Formula & Space group & Case & experiment & Theory & Remark & Result \\
\hline
ordered Ga$_{0.75}$Al$_{0.25}$As$_{0.25}$Sb$_{0.75}$ & P1, No. 1 & Sb-site Te (Te$_{\mathrm{Sb}}$) (site 2 of 3), 1 in 12 & - & r2SCAN meta-GGA & - & a-axis lattice constant 4.288 angstrom; unit-cell parameter b 7.394 angstrom; lattice parameter c 7.428 angstrom; average bond length at the dopant site (4 nearest neighbors) 2.772 angstrom; atomic volume change ΔΩ/Ω$_{0}$ 1.115 % \\
Cd$_{2}$Se$_{3}$Zn & P31m, No. 157 & (10$\bar{1}$0) slab, 6.3 Å film & - & Stillinger-Weber (force field) & - & surface energy 0.83 J m-2 \\
ordered AlP$_{0.2}$Sb$_{0.2}$As$_{0.6}$ & Cm, No. 8 & - & - & SCAN & - & conduction-band effective mass 0.33 m0 \\
wurtzite-derived GeMgN$_{2}$ & - & Ge-site Co (Co$_{\mathrm{Ge}}$), 1 in 8 & GeMgN2 (Pna21): band gap = 4.28 eV (film, optical transmittance) & r2SCAN meta-GGA & doubtful & theoretical maximum gap around the Fermi energy 1.018 eV \\
FeNi$_{2}$S$_{4}$ & I4$_{1}$/amd, No. 141 & neutral antisite Ni on the S sublattice (Ni$_{\mathrm{S}}$), 28-atom cell & - & r2SCAN meta-GGA & doubtful & average outward breathing displacement of the defect's nearest neighbours 0.066 angstrom; largest displacement of a host atom 0.142 angstrom \\
S$_{3}$Sc$_{2}$ & R$\bar{3}$, No. 148 & neutral interstitial Sc (Sc$_{\mathrm{i}}$), 30-atom cell & - & HSE06 hybrid DFT & doubtful & cell spin magnetic moment 0.500 μB; largest local magnetic moment (spin contribution) 0.259 μB \\
Sn2Ge3SeTe4 & Imm2 & (100) surface, 8.4 Å film & - & MS0 & - & ionization potential 4.40 eV \\
ZrTiI4 & Cm & sheet, 2 layers & - & TM & doubtful & ionization potential 4.06 eV \\
ordered Ta$_{0.75}$Nb$_{0.25}$Ru & P4/mmm, No. 123 & Ru-site Ni (Ni$_{\mathrm{Ru}}$) (site 1 of 4), 12.5% Ni & - & r2SCAN meta-GGA & - & N(E) within ~0.4 eV of E$_{F}$ 0.797 states/eV per atom \\
ordered GdTa$_{0.5}$Nb$_{0.5}$O$_{4}$ & P2, No. 3 & - & - & r2SCAN meta-GGA & - & magnetic moment per atom 1.17 μB/atom \\
LaO$_{4}$Sr & C2/m, No. 12 & - & - & DFT (PBEsol) & - & atomic volume 15.7 Å3/atom \\
Al$_{4}$RhRu$_{3}$ & P4/mmm, No. 123 & (110) slab, 4.2 Å film & - & SOGGA & - & theoretical band gap 0.00 eV \\